1. Bi2Ge2Te5 in P3m1: r2SCAN meta-GGA enthalpy of formation -0.1 eV/atom [expt.: Bi2Ge2Te5 (P-3m1): formation enthalpy = -210 kJ/mol (powder, 298 K, EMF of concentration cells)]
2. BaAgBi in P63/mmc: r2SCAN meta-GGA volumetric mass density 7.50 g/cm3, energy above the convex hull of competing phases -69 meV atom⁻¹, atomization energy per atom 3.19 eV/atom, DOS at EF 0.00 per eV per atom